DFT results

With r²SCAN+D3(BJ), we obtain for Ga substituting for Ni in CdI2-type nickel(IV) oxide (substituted fraction x = 1/9) (remark: doubtful) a computed maximum gap around the Fermi energy of 0.928 eV.
Calculations on Ti substituting for In (site 1 of 3) in In7Te10 in R32 (substituted fraction x = 1/14) with HISS (remark: doubtful: the run may have ended in a false, metastable or unconverged electronic or spin state) yield a computed maximum gap around the Fermi energy of 1.685 eV, a net μ_spin per cell of 1 μB and a max. atomic spin moment ms of 1.651 μB.
With r²SCAN+rVV10, we obtain for Ti substituting for vanadium in scheelite scandium orthovanadate (substituted fraction x = 1/8) a computed maximum gap around the Fermi energy of 2.529 eV and a computed gap between the highest occupied and lowest unoccupied levels of 0.000 eV. Experiment gives undoped ScVO4 (I41/amd) an optical gap of 3.49 eV (77 K, lowest band of the luminescence excitation spectrum).
With DD-r²SCANH, we obtain for a neutral In-on-Ga antisite defect (site 2 of 2) in In2Ga3AlAs6 in Pmm2 (48-site supercell) a computed maximum gap around the Fermi energy of 1.122 eV and a computed gap between the highest occupied and lowest unoccupied levels of 1.122 eV.